| Compound | Space group | Case | lab value | Method | Theoretical band gap [eV] |
|---|---|---|---|---|---|
| rhombohedral Sb2Se3 | R-3m | - | Sb2Se3 (phase not stated): band gap = 1.2 eV (direct, approximate) | HSE06 hybrid DFT | 0.32 |
| Cu5WPS8 | P-4m2, #115 | - | - | HSE06 hybrid DFT | 1.84 |
| SnWO4 | C2/c, #15 | - | SnWO4 (β, cubic, P213): band gap = 2.6 eV | HSE06 hybrid DFT | 3.42 |
| KSeO2F | P21/m, #11 | - | - | HSE06 hybrid DFT | 4.88 |
| Na2S | P63mc, #186 | - | - | HSE06 hybrid DFT | 3.16 |
| reedmergnerite (NaSi3BO8) | - | - | - | HSE06 hybrid DFT | 7.27 |
| K2Ga3Se4 | P-6m2, #187 | - | - | HSE06 hybrid DFT | 1.85 |
| NaSc4P4 | P4/nmm, #129 | - | - | r2SCAN meta-GGA | 0.00 |
| MoTeBr | P-1, #2 | - | - | HSE06+D3 | 1.13 |
| Na2AgSb | R3m, #160 | - | - | HSE06 hybrid DFT | 0.27 |
| MoNiSi | Pnma, #62 | - | - | r2SCAN meta-GGA | 0.00 |
| MgZnSi2O6 | R-3, #148 | - | - | HSE06 hybrid DFT | 5.86 |
| AgNbMoO6 | P-1 | - | - | HSE06 hybrid DFT | 2.56 |
| sulvanite Cu3NbTe4 | P-43m | - | - | HSE06 hybrid DFT | 1.52 |
| LuCo2Si2 | I4/mmm | - | - | r2SCAN meta-GGA | 0.00 |
| Ac2Ni2Br | P-6m2 | - | - | r2SCAN+rVV10 | 0.00 |
| KCuTe | P63/mmc, #194 | - | - | HSE06 hybrid DFT | 1.66 |
| LuAu2ScO4 | P2/m | - | - | DD-r2SCANH with spin-orbit coupling | 3.26 |
| Sc2O2ICl | Pmm2, #25 | - | - | HSE06 hybrid DFT | 3.08 |
| AgSb2Se3Cl | P21/m, #11 | - | - | r2SCAN+rVV10 | 0.93 |
| SrGaH5 | P21, #4 | - | - | HSE06 hybrid DFT | 2.80 |
| Li2SiF6 | P321, #150 | - | - | HSE06 hybrid DFT | 11.03 |
| Lu(NO2)Cl2 | Amm2, #38 | - | - | HSE06 hybrid DFT | 4.20 |
| TaMoSe3Cl | P3m1 | - | - | HSE06 hybrid DFT | 1.03 |
| CsRb2Au5Zn2 | Amm2, #38 | - | - | r2SCAN meta-GGA | 0.00 |
| GeF3 | P21 | - | - | DD-r2SCANH with spin-orbit coupling | 8.05 |
| BaTiN2 | P4/nmm, #129 | - | - | r2SCAN+rVV10 | 0.97 |
| RaGeTeO6 | P312, #149 | - | - | HSE06 hybrid DFT | 4.76 |
| CuCl | F-43m, #216 | - | band gap = 3.4 eV | B3LYP | 2.57 |
| Sr19V12O49 | P3, #143 | no spin | - | r2SCAN meta-GGA | 2.26 |
| Li3CdZn2Sb3 | Imm2, #44 | - | - | HSE06 hybrid DFT | 1.31 |
| ScNb3O6 | P6322, #182 | - | - | r2SCAN meta-GGA | 1.36 |